Computed values

crystal, space group, case, method, remark, result, measured
Zr2VAl3, No. 166, -, DFT-r2SCAN, -, lattice parameter a 5.309 Å; unit-cell parameter c 13.06 Å; theoretical density 4.912 g/cc; average nearest-neighbor distance 2.802 Å, -
ordered Sr0.5Ca0.5N2, No. 5, uniaxial strain ε = +2% along [010], DFT-r2SCAN, -, lattice parameter a 6.409 Å; unit cell dimension b 4.110 Å; unit-cell parameter c 6.641 Å; theoretical density 3.604 g/cc; average nearest-neighbor distance 1.618 Å; shortest Ca–X distance (X in the first shell) 2.316 Å, -
GeAsSe, No. 52, uniaxial strain ε = +1.5% along [010], r2SCAN+D3(BJ), -, lattice parameter a 5.042 Å; unit cell dimension b 10.34 Å; unit-cell parameter c 11.90 Å; theoretical density 4.853 g/cc; average nearest-neighbor distance 2.395 Å; shortest As–X distance (X in the first shell) 2.461 Å, "GeAsSe (Pnna): a = 5.062, b = 10.117, c = 11.687 Å (diffraction, on the paper's own axes); unstrained GeAsSe (Pnna): density = 5.03 g/cm³ (X-ray density, X-ray diffraction)"
SrSb2SnO6, R3, +4.5% uniaxial strain along [0001], DFT-PBEsol, -, lattice parameter a 6.005 Å; theoretical density 5.132 g/cc; average nearest-neighbor distance 2.056 Å; shortest O–X distance (X in the first shell) 1.993 Å; d_max from O to its first coordination shell 2.348 Å; mean ε_trans -0.175 %, -
OsGa3, No. 136, 6 GPa, DFT-r2SCAN, -, lattice parameter a 6.414 Å; unit-cell parameter c 6.660 Å; theoretical density 9.683 g/cc; average nearest-neighbor distance 2.423 Å; shortest Os–X distance (X in the first shell) 2.409 Å; d_max from Os to its first coordination shell 2.907 Å, -
chalcopyrite AgGaS2, No. 122, -1.5% biaxial strain parallel to (001), DFT-r2SCAN, -, lattice parameter a 5.670 Å; unit-cell parameter c 10.62 Å; theoretical density 4.702 g/cc; average nearest-neighbor distance 2.347 Å; shortest S–X distance (X in the first shell) 2.283 Å; d_max from S to its first coordination shell 2.538 Å, "unstrained AgGaS2 (I-42d): a = 5.742, c = 10.26 Å (single crystal), density = 4.58 g/cm³"
LuSb2O4Cl, No. 123, -, DFT-r2SCAN, -, lattice parameter a 3.745 Å; unit-cell parameter c 8.754 Å; theoretical density 7.006 g/cc; average nearest-neighbor distance 2.313 Å; shortest Sb–X distance (X in the first shell) 2.149 Å; d_max from Sb to its first coordination shell 2.149 Å, -
Rb2MgHgF6, No. 225, -, DFT-r2SCAN, -, lattice parameter a 8.563 Å; theoretical density 5.393 g/cc; average nearest-neighbor distance 2.224 Å, -
AgAlO2, No. 194, -, DFT-r2SCAN, -, lattice parameter a 2.879 Å; unit-cell parameter c 12.25 Å; theoretical density 6.298 g/cc; average nearest-neighbor distance 1.965 Å; shortest O–X distance (X in the first shell) 1.916 Å; d_max from O to its first coordination shell 2.110 Å, "a = 2.896, c = 12.219 Å (structure determination)"
LaTaO4, No. 88, +3.6% biaxial strain parallel to (001), DFT-HSE06, -, lattice parameter a 5.597 Å; unit-cell parameter c 11.29 Å; theoretical density 7.211 g/cc; average nearest-neighbor distance 1.975 Å; shortest Ta–X distance (X in the first shell) 1.873 Å; d_max from Ta to its first coordination shell 1.873 Å, -
CaSnTe2, No. 123, -3% biaxial strain parallel to (001), DFT-r2SCAN, -, lattice parameter a 4.383 Å; unit-cell parameter c 6.424 Å; theoretical density 5.569 g/cc; average nearest-neighbor distance 3.100 Å; shortest Ca–X distance (X in the first shell) 3.100 Å; d_max from Ca to its first coordination shell 3.212 Å, -
ZrV2, No. 139, -, DFT-r2SCAN, -, lattice parameter a 3.175 Å; unit-cell parameter c 9.865 Å; theoretical density 6.447 g/cc; average nearest-neighbor distance 2.656 Å, ZrV2 (Fd-3m): density = 6.4 g/cm³
Sr2SnO4, Cmce, -, DFT-HSE06, -, lattice parameter a 5.715 Å; unit cell dimension b 12.47 Å; unit-cell parameter c 5.816 Å; theoretical density 5.734 g/cc; average nearest-neighbor distance 2.152 Å, -
MoGaOCl4, No. 5, -, rVV10, -, lattice parameter a 11.91 Å; unit cell dimension b 4.005 Å; unit-cell parameter c 7.099 Å; theoretical density 3.345 g/cc; average nearest-neighbor distance 2.276 Å; conventional unit cell angle β 108.5 deg, -
SrCaSc4O8, No. 216, -, DFT-r2SCAN, -, lattice parameter a 9.164 Å; theoretical density 3.759 g/cc; average nearest-neighbor distance 2.151 Å, -
Ti2Mo, I4/mmm, -, DFT-r2SCAN, -, lattice parameter a 3.216 Å; unit-cell parameter c 9.539 Å; theoretical density 6.454 g/cc; average nearest-neighbor distance 2.693 Å, -
InGa6P5As2, R3m, -0.75% uniaxial strain along [11-20], DFT-HSE06, -, lattice parameter a 3.946 Å; unit-cell parameter c 68.06 Å; theoretical density 4.571 g/cc; average nearest-neighbor distance 2.395 Å; shortest As–X distance (X in the first shell) 2.427 Å; d_max from As to its first coordination shell 2.531 Å, -
Ga2Te5, No. 12, -, r2SCAN+D3(BJ), -, lattice parameter a 13.37 Å; unit cell dimension b 4.176 Å; unit-cell parameter c 9.951 Å; theoretical density 5.753 g/cc; average nearest-neighbor distance 2.663 Å; conventional unit cell angle β 126.1 deg, "Ga2Te5 (tetragonal, I4/m): density = 5.85 g/cm³ (single crystal, directly measured density)"
CsGeSbI6, No. 149, 3 GPa, DFT-HSE06, -, lattice parameter a 7.637 Å; unit-cell parameter c 7.336 Å; theoretical density 4.879 g/cc; average nearest-neighbor distance 3.010 Å; shortest Sb–X distance (X in the first shell) 2.976 Å; d_max from Sb to its first coordination shell 2.976 Å, -
Rb2ZnO2, No. 72, -, DFT-r2SCAN, -, lattice parameter a 6.244 Å; unit cell dimension b 11.03 Å; unit-cell parameter c 5.468 Å; theoretical density 4.734 g/cc; average nearest-neighbor distance 2.335 Å, -
RbLiTe, No. 129, -, DFT-r2SCAN, -, lattice parameter a 4.957 Å; unit-cell parameter c 7.954 Å; theoretical density 3.739 g/cc; average nearest-neighbor distance 3.141 Å, -
Mg4CuSi, No. 97, -, DFT-r2SCAN, "doubtful: the k-mesh, or the interpolation on it, may be too coarse", lattice parameter a 6.621 Å; unit-cell parameter c 5.027 Å, -
MgZn2S3, No. 160, -, DFT-r2SCAN, -, lattice parameter a 3.869 Å; unit-cell parameter c 28.53 Å; theoretical density 3.385 g/cc; average nearest-neighbor distance 2.351 Å, -
Ti3Ta3Al2C4, No. 156, -, DFT-r2SCAN, -, lattice parameter a 3.082 Å; unit-cell parameter c 18.74 Å; theoretical density 8.491 g/cc; average nearest-neighbor distance 2.259 Å, -